double perovskite Ba2FeMoO6 [Fm-3m], -2.4% biaxial strain in the (110) plane; SOGGA; net magnetization 0.40 μB/atom; vs experiment: unstrained Ba2FeMoO6 (Fm-3m): saturation moment per atom = 0.36 μB (powder, SQUID magnetometry)
Rb2TlTb3S6 [C2/m], at 1 GPa; HISS; net magnetization 1.50 μB/atom
CeBr3 [Cmcm]; HSE06+D3(BJ); net magnetization 0.25 μB/atom
Fe8PtNi [P3m1]; DFT-PBEsol; net magnetization 2.15 μB/atom
Ti4Nb4Ta4CoCu3 [P-43m]; DFT-HSE06 (remark: doubtful: the cells may be in different spin or electronic states, so their differences needn't come from the stated change); net magnetization 0.03 μB/atom
PuRh2Si2 [I4/mmm], +3% biaxial strain in the (100) plane, other dimensions held; DFT-PBEsol (remark: not the ground state); net magnetization 1.08 μB/atom
Li3CuF6 [R3], on the lattice of Li3AgF6; MVS (remark: doubtful: the cells may be in different spin or electronic states, so their differences needn't come from the stated change); net magnetization 0.20 μB/atom
W2MoCrN4 [P-6]; DFT-PBEsol; net magnetization 0.01 μB/atom
Ni5Ag4 [I4/mmm], on the lattice of Pd5Ag4; DFT-PBEsol; net magnetization 0.29 μB/atom
KFeO3 [Pm-3m]; DFT-PBEsol; net magnetization 0.77 μB/atom
Li4FeAs2 [Immm]; vdW-DF2; net magnetization 0.36 μB/atom
Ti8CoPd3 [P4/mmm], +2% biaxial strain in the (110) plane; DFT-PBEsol; net magnetization 0.04 μB/atom
MnPt3 [P4/mmm], +2.4% biaxial strain in the (001) plane; optB88-vdW+SOC; net magnetization 0.00 μB/atom; vs experiment: unstrained MnPt3 (Cu3Au type, Pm-3m): saturation moment per atom = 1.03 μB (77 K)
FeCuSi [Cmcm]; HISS; net magnetization 0.00 μB/atom
Mn2GeBr6 [C2/m]; DFT-r2SCAN; net magnetization 1.11 μB/atom
ZrNbMn2 [I41/amd], spins alternating (001) planes; DFT-r2SCAN; net magnetization 0.00 μB/atom
ZrPt5Co2 [I4/mmm], spins alternating (100) planes; DFT-HSE06; net magnetization 0.00 μB/atom
PdCo2Pt5Ni2 [P2/m], -2% uniaxial strain along [100]; vdW-DF2; net magnetization 0.66 μB/atom
CoGaGe [P4/nmm], +2.4% biaxial strain in the (001) plane; rSCAN; net magnetization 0.23 μB/atom
Ti2ZrMoS8 [P2/m]; r2SCAN+rVV10; net magnetization 0.15 μB/atom
Ag2FeGeSe4 [Pmn21]; DFT-PBEsol (remark: not the ground state); net magnetization 0.49 μB/atom
HfTi2VN4 [Cm]; DFT-r2SCAN; net magnetization 0.00 μB/atom
Cr2Cu3Ge [P63/mmc]; DFT-PBEsol (remark: not the ground state); net magnetization 1.17 μB/atom
Fe2Rh4InGa [P4/mmm]; PBEsol+SOC; net magnetization 1.04 μB/atom